{"compound": "Pt4Au", "space_group": "C2/m", "method": "PBEsol", "density of states within about 0.2 eV of the Fermi level [states/eV per atom]": 1.430}
{"compound": "Ga2O3 (gallium(III) oxide)", "space_group": "R-3", "method": "PET-OMat-S (machine-learned potential)", "volume [Å³ per atom]": 10.6, "experiment": "Ga2O3 (C2/m): volume = 10.44 Å³/atom (273 K, diffraction)"}